DFT results

compound, space group, system, theory, remark, result, expt.
Rb2K3AgO2Te, Pmm2, +3% biaxial strain in the (100) plane, r2SCAN meta-GGA, -, static relative permittivity 8.1, -
AcCuOTe, No. 129, "+2% biaxial strain in the (001) plane, other dimensions held", DD-RSH-CAM, -, "calculated direct gap Eg,dir 2.725 eV", -
BaMg, P4/mmm, -, r2SCAN+D4, -, DOS within ~0.2 eV of EF 0.823 states/eV per atom; Fermi velocity averaged over the Fermi surface 5.283 10⁵ m/s, -
Ba3SrI4Br4, Pm, -, rev-vdW-DF2, -, electron effective mass 0.52 m0, -
isokite (CaMgPO4F), -, +2.25% shear strain between [100] and [010], MACE-MPA-0 (machine-learned potential), -, E(ε) − E(0) 0.117 meV/atom; shear stress τ 0.790 GPa, -
HfNb2Au, No. 123, -, r2SCAN meta-GGA, -, mass per unit volume 12.43 g/cm3; nearest-neighbor distance averaged over all atoms 2.891 angstrom; unit cell dimension a 2.891 angstrom; c lattice constant 8.971 angstrom; Nb-site bond length averaged over the 12 nearest neighbours 2.987 angstrom, -
K2AlInO4, No. 10, -, DFT (PBEsol), without LO-TO splitting, maximum zone-center phonon frequency (no LO-TO splitting) 544 cm⁻¹, -
SrNi2F6, No. 162, -, HSE06 hybrid DFT, without LO-TO splitting, maximum zone-center phonon frequency (no LO-TO splitting) 457 cm⁻¹, -
Rb2NaAsCl6, No. 225, -, HSEsol, -, "calculated direct gap Eg,dir 4.085 eV; median energy of optical transitions 9.050 eV", -
SrAg2Y, No. 225, -, WC, -, calculated bandgap 0.00 eV, -
rock-salt LaS, Fm-3m, -, HSE06 hybrid DFT, -, calculated bandgap 0.00 eV, "band gap 0 eV (a metal, no gap)"
NaSrP, No. 216, -, DFT (PBEsol), without LO-TO splitting, maximum zone-center phonon frequency (no LO-TO splitting) 211 cm⁻¹, -
Ge3Sn6C, No. 160, -, HSE06 hybrid DFT, -, volume 27.4 Å3/atom, -
wurtzite MgS, P63mc, -, DFT (PBEsol), -, average lattice thermal conductivity at 300 K 29.23 W/(m·K); phonon thermal conductivity κph in the plane normal to c at 300 K 28.79 W/(m·K); c-axis lattice thermal conductivity at 300 K 30.11 W/(m·K); Tr(κL)/3 at 300 K with zero isotopic mass variance 30.53 W/(m·K), -
KBrCl2, No. 166, -, DFT-LDA, -, lowest zone-center optical phonon frequency (negative if imaginary) 65.89 cm⁻¹, -
In3P2As, No. 21, -, DFT-LDA, -, volume 25.5 Å3/atom, -